DFT results

* defect chalcopyrite zinc gallium telluride [I-4]: PET-OMat-S (machine-learned potential) volume 31.7 Å³ per atom
* GaAl2P3 [I-4m2]: PBEsol+D3(BJ) volume 20.1 Å³ per atom
* InAlSe2 [R3m]: PET-OMAD-S (machine-learned potential) volume 22.5 Å³ per atom
* Sc3GeTe2 [Immm]: N12 volume 22.6 Å³ per atom
* AuLi2PSe4 [I-42m]: PBEsol+D4 volume 21.8 Å³ per atom
* BaBi2O4 [C2/m], under biaxial strain of -1.2% in the (100) plane: r2SCAN+D3(BJ)-ATM volume 19.0 Å³ per atom
* Cd3HgSeTe3 [Amm2]: PET-MAD-S 1.6 (machine-learned potential) volume 27.7 Å³ per atom
* MoRu [P4/nmm]: PET-OMAD-S (machine-learned potential) volume 14.6 Å³ per atom
* BaCuTe2 [I-4m2]: SCAN+rVV10 volume 29.5 Å³ per atom
* trigonal magnesium antimonide, +0.5% axial strain in the [0001] direction: DFT-LDA volume 25.4 Å³ per atom; vs experimental value: unstrained Mg3Sb2 (P-3m1): volume = 26.18 Å³/atom (diffraction)
* In2PdNi [P4/mmm]: r²SCAN volume 16.4 Å³ per atom
* MgNiP [P4/nmm]: DFT-LDA volume 13.5 Å³ per atom
* tantala (Ta2O5) [Pmmn]: rVV10 (remark: doubtful) volume 14.2 Å³ per atom; vs experimental value: Ta2O5 (Pmmm): volume = 12.73 Å³/atom (diffraction)
* Li2LuBiTe4 [P2/m]: AM05 volume 28.0 Å³ per atom
* CaRh2C2 [Fddd]: GGA-PBEsol volume 13.4 Å³ per atom
* Na2LiInI4 [I4/mmm]: SCAN volume 34.6 Å³ per atom